DFT results

[HSE06] cubic BAs in F4̄3m, +0.75% biaxial strain in the (001) plane: computed band gap = 1.7 eV; vs measured: unstrained BAs (cubic (zinc blende), F-43m): band gap 1.82 eV (single crystal, 300 K, UV-visible absorption)
[r²SCAN] AlBP₂ in R3m, +1% uniaxial strain along [11-20]: computed band gap = 0.7 eV